[revPBE] SiGe (P-6m2), Ga substituting for Si (next to 4 Si), 1 in 36: computed maximum gap around the Fermi energy = 0.200 eV, computed HOMO-LUMO gap = 0.000 eV [measured: Si0.5Ge0.5 (alloy, amorphous): optical gap 1.45 eV (film, hydrogenated a-Si,Ge:H, about 50 at.% Ge, glow discharge, Tauc plot)]
[HSE03] Y₂ScInN₄ (R3̄m): computed maximum gap around the Fermi energy = 1.643 eV, computed HOMO-LUMO gap = 1.643 eV
[PBE+D3(BJ)] SiP, neutral phosphorus vacancy (VP) (site 2 of 3) in a sheet, 36-atom cell: computed maximum gap around the Fermi energy = 0.524 eV, computed HOMO-LUMO gap = 0.000 eV
[HSE06@PBE] zircon-type LuPO₄ (I4₁/amd): computed maximum gap around the Fermi energy = 7.995 eV, computed HOMO-LUMO gap = 7.995 eV [measured: band gap 8.27 eV (approximate value)]
[HSE06 hybrid DFT] GaAl₃O₆ (R3), neutral gallium antisite on the aluminum site (GaAl) (site 2 of 3), 70-atom cell: computed maximum gap around the Fermi energy = 6.315 eV, computed HOMO-LUMO gap = 6.315 eV [measured: GaAl3O6 (alloy, R-3c): band gap 7.88 eV (film, XPS energy-loss onset)]
[PBE0] Al₂TaNbN₄O₂ (P1): computed maximum gap around the Fermi energy = 4.873 eV, computed HOMO-LUMO gap = 4.873 eV
[PBEsol0] Al₅P₂As₃ (R3m): computed maximum gap around the Fermi energy = 2.630 eV, computed HOMO-LUMO gap = 2.630 eV
[GGA-PBE] spinel ZnGa₂O₄ (Fd3̄m): computed maximum gap around the Fermi energy = 2.539 eV, computed HOMO-LUMO gap = 2.539 eV
[r2SCAN meta-GGA] Al₄PAs₂Sb (P3m1), tin on the phosphorus site (SnP), 1 in 4: computed maximum gap around the Fermi energy = 0.836 eV, computed HOMO-LUMO gap = 0.000 eV
[AM05+U] CuP₂ (P2₁/c), mercury on the copper site (HgCu), 1 in 8: computed maximum gap around the Fermi energy = 0.645 eV, computed HOMO-LUMO gap = 0.000 eV [measured: undoped CuP2 (P21/c): band gap 1.51 eV (optical absorption edge at room temperature)]
[optB88-vdW] MgZn₄O₅ (R3m), indium on the zinc site (InZn) (site 3 of 4), 1 in 12: computed maximum gap around the Fermi energy = 0.752 eV, computed HOMO-LUMO gap = 0.000 eV [measured: Zn0.8Mg0.2O (alloy, wurtzite, P63mc): optical gap 3.75 eV (film, 300 K, nominal composition, Mg fraction 0.1725 by EDX, Tauc plot of absorption)]
[vdW-DF-C09] SnSiC2 (R3m), Pb substituting for Si, 1 in 7: computed maximum gap around the Fermi energy = 1.116 eV, computed HOMO-LUMO gap = 1.116 eV
[HSE03] hexagonal La2O3 (P-3m1), under +1.5% of biaxial strain in the (0001) plane: computed maximum gap around the Fermi energy = 4.883 eV, computed HOMO-LUMO gap = 4.883 eV [measured: unstrained La2O3 (P-3m1): band gap 5.34 eV (optical spectra)]
[GGA-PBEsol] Zn2BiNbN4 (Pm), under -0.75% of biaxial strain in the (010) plane (on the ordered crystal's own axes): computed maximum gap around the Fermi energy = 0.802 eV, computed HOMO-LUMO gap = 0.802 eV
[AM05] Mg₅Cd₂O₇ (C2/m), neutral oxygen vacancy (VO) (site 3 of 4), 42-atom cell: computed maximum gap around the Fermi energy = 1.637 eV, computed HOMO-LUMO gap = 1.637 eV
[HSE06@PBE] HfSn₃O₈ (Pmmm), nitrogen on the oxygen site (NO) (site 3 of 4), 1 in 16: computed maximum gap around the Fermi energy = 2.739 eV, computed HOMO-LUMO gap = 2.739 eV, net μ_spin per cell = 1 μB, highest spin magnetic moment among all atomic sites = 0.296 μB
[HSE06 hybrid DFT] In2AlGaP3As (Amm2), neutral P-on-As antisite, 32-atom cell: computed maximum gap around the Fermi energy = 1.622 eV, computed HOMO-LUMO gap = 1.622 eV
[r2SCAN+rVV10] SnGeS₂Se₂ (C2/m): computed maximum gap around the Fermi energy = 0.443 eV, computed HOMO-LUMO gap = 0.443 eV
[RPBE] ScAlO3 perovskite (Pnma), Hf substituting for Sc, 25% Hf: computed maximum gap around the Fermi energy = 4.641 eV, computed HOMO-LUMO gap = 0.000 eV
[PBE+D3(BJ)] InGa₃Se₃S (P3m1), under +2% of biaxial strain in the (0001) plane (on the ordered crystal's own axes): computed maximum gap around the Fermi energy = 0.358 eV, computed HOMO-LUMO gap = 0.358 eV
[DFT-LDA] HfZr₂TiO₈ (I4̄), neutral titanium vacancy (VTi), 48-atom cell: computed maximum gap around the Fermi energy = 2.954 eV, computed HOMO-LUMO gap = 0.000 eV
[GGA-PBE] Rb₂TeSe₄ (C2/m), niobium on the tellurium site (NbTe), 25% Nb: computed maximum gap around the Fermi energy = 0.342 eV, computed HOMO-LUMO gap = 0.342 eV
[GGA-PBEsol] H4PF (P63mc), neutral F vacancy, 36-atom cell: computed maximum gap around the Fermi energy = 2.647 eV, computed HOMO-LUMO gap = 1.089 eV
[HSE06 hybrid DFT] ScBi₂AlO₆ (R3): computed maximum gap around the Fermi energy = 4.091 eV, computed HOMO-LUMO gap = 4.091 eV
[optB86b-vdW] SnZnSe₂ (R3m), neutral tin vacancy (VSn), 28-atom cell: computed maximum gap around the Fermi energy = 0.642 eV, computed HOMO-LUMO gap = 0.000 eV
[HSE06+D3(BJ)] schafarzikite-type ZnSb₂O₄: computed maximum gap around the Fermi energy = 3.816 eV, computed HOMO-LUMO gap = 3.816 eV
[HSE03] GaS, 2D sheet, under +1.2% of biaxial strain in its plane: computed maximum gap around the Fermi energy = 2.797 eV, computed HOMO-LUMO gap = 2.797 eV
[HSE03] SbTiNbO₆ (P1̄), nitrogen on the oxygen site (NO) (site 4 of 6), 8.33% N: computed maximum gap around the Fermi energy = 1.720 eV, computed HOMO-LUMO gap = 1.720 eV, net μ_spin per cell = 1 μB, highest spin magnetic moment among all atomic sites = 0.574 μB
[HSE06@PBE] NaLiTa₂O₄ (P3̄m1), neutral sodium antisite on the lithium site (NaLi), under -0.8% of biaxial strain in the (0001) plane, 32-atom cell: computed maximum gap around the Fermi energy = 2.507 eV, computed HOMO-LUMO gap = 2.507 eV
[r2SCAN meta-GGA] SnSe₂O₆ (Pa3̄), aluminum on the tin site (AlSn), 1 in 4: computed maximum gap around the Fermi energy = 3.797 eV, computed HOMO-LUMO gap = 0.000 eV
[HSEsol] cotunnite-type CaH₂: computed maximum gap around the Fermi energy = 3.972 eV, computed HOMO-LUMO gap = 3.972 eV
[optB86b-vdW] Ge₃Si₃N₈ (Pm), neutral oxygen interstitial defect (Oᵢ), 28-atom cell: computed maximum gap around the Fermi energy = 2.904 eV, computed HOMO-LUMO gap = 2.904 eV